Simulation summary

SbS2F6 in No. 5 / HSE06 / calculated minimum direct band gap 3.41 eV
Al2Ge2O7 in P1 / GGA-PBEsol / calculated density 4.73 g/cm3 / decomposition energy ΔE_d (compound minus competing phases) 58 meV per atom
Ru3Si in No. 11 / r²SCAN / formation enthalpy -0.3 eV/atom
NbO2 in No. 88 / r²SCAN / mean atomic volume 12 Å³ per atom
LaScSb in I4/mmm, no spin / r²SCAN+rVV10 / formation enthalpy -1.0 eV/atom
Th2GaP in No. 63 / r²SCAN / net magnetization 0.0 μB/atom
Ta2NbO8 in No. 2 / r²SCAN / decomposition energy ΔE_d (compound minus competing phases) 42 meV per atom
CoBr2 in No. 62 / r²SCAN+rVV10 / maximum local magnetic moment 2.55 Bohr magnetons / μ_0M_s 0.00 T / energy change from FM to the most stable non-FM ordering -31 meV per magnetic atom [measured: CoBr2 (hexagonal, P-3m1): ordered moment 2.8 μB (for Co, neutron diffraction)]
Zn3AlAs3 in No. 8 / r²SCAN+rVV10 / calculated density 5.13 g/cm3 / decomposition energy ΔE_d (compound minus competing phases) 54 meV per atom / cohesive energy E_c 2.83 eV/atom
CaSeO4 in Ima2 / r²SCAN / mean atomic volume 16 Å³ per atom
HfNbFe3Ru in No. 160 / GGA-PBEsol / incompressibility 208 GPa
Fe6InRh5O18 in P3 / r²SCAN+U / stabilisation energy of the lowest-energy order found (collinear or non-collinear) with respect to the candidate's own magnetic order 0.0 meV per magnetic atom / non-collinear energy gain ΔE at fixed cell and atomic positions 0.0 meV per magnetic atom / E(lowest collinear) − E(noncollinear) 0.0 meV per magnetic atom / energy gain of noncoplanar order over the lowest coplanar or collinear state 0.0 meV per magnetic atom / ΔE = E(FM) − E(lowest order, noncollinear included) 127 meV per magnetic atom / μ₀M (noncollinearity allowed) 0.00 T
SbSiTe4 in No. 147 / r²SCAN+rVV10 / formation enthalpy -0.1 eV/atom
infinite-layer SrFeO2 in P4/mmm / r²SCAN+U / mean atomic volume 14 Å³ per atom [measured: volume 13.84 Å³/atom (diffraction)]
NbAsO3 in No. 4 / r²SCAN+rVV10 / calculated density 4.96 g/cm3 / decomposition energy ΔE_d (compound minus competing phases) 121 meV per atom / cohesive energy E_c 5.82 eV/atom / density of states at the Fermi energy 0.02 per eV per atom
CoI2O9 in No. 165 / r²SCAN+U / incompressibility 113 GPa
CoPdCu6 in No. 225 / r²SCAN / calculated density 9.43 g/cm3 / decomposition energy ΔE_d (compound minus competing phases) 79 meV per atom / cohesive energy E_c 4.00 eV/atom / density of states at the Fermi energy 0.33 per eV per atom
Cu8In6RhSnO16 in P-1 / PBEsol+DMFT at 600 K / magnetic-ion contribution to the states at the poorer edge of the DMFT gap (0 if there is no gap or a wide band sets it) 0.00 %
Ir2CoSb in No. 139 / r²SCAN with spin-orbit coupling in second variation / orbital magnetic moment of the most magnetic atom (r2SCAN) 0.037 Bohr magnetons
MnV11N6H2 in Pm / r²SCAN / incompressibility 259 GPa
Rh7IrAl8 in No. 123 / r²SCAN / net magnetization 0.0 μB/atom
KFeH4P4O14 in No. 2 / r²SCAN+U+rVV10 / stabilisation energy of the lowest-energy order found (collinear or non-collinear) with respect to the candidate's own magnetic order 0.0 meV per magnetic atom / non-collinear energy gain ΔE at fixed cell and atomic positions 0.0 meV per magnetic atom / E(lowest collinear) − E(noncollinear) 0.0 meV per magnetic atom / energy gain of noncoplanar order over the lowest coplanar or collinear state 0.0 meV per magnetic atom / ΔE = E(FM) − E(lowest order, noncollinear included) 2 meV per magnetic atom / μ₀M (noncollinearity allowed) 0.00 T
ScAlTiO5 in No. 14 / r²SCAN / calculated density 3.68 g/cm3 / decomposition energy ΔE_d (compound minus competing phases) 27 meV per atom / cohesive energy E_c 6.78 eV/atom
Mn3Pd in Pmmn, (211) surface / r²SCAN / work function 4.4 eV
Cs2Fe2HfO3(PO4)2 in No. 150 / HSE06 / calculated VBM–CBM gap 4.6 eV
Cr2IrSe5 in No. 2 / r²SCAN+rVV10 / net magnetization 0.0 μB/atom
Hf2ZrN4 in No. 12 / r²SCAN / net magnetization 0.0 μB/atom
RbBaNbO4 in No. 19 / an optimally tuned hybrid (PBE-based, with a spin-orbit correction) / excess of the minimum direct energy gap over E_g as predicted by the optimally tuned hybrid 0.00 eV
YCo2Cu3 in No. 191 / r²SCAN / mean atomic volume 14 Å³ per atom
TiRuO4 in No. 109 / r²SCANh / mean atomic volume 10 Å³ per atom
WMn2Al2Si4 in No. 139 / r²SCAN / incompressibility 191 GPa
Ta5N3 in No. 29 / r²SCAN / formation enthalpy -1.1 eV/atom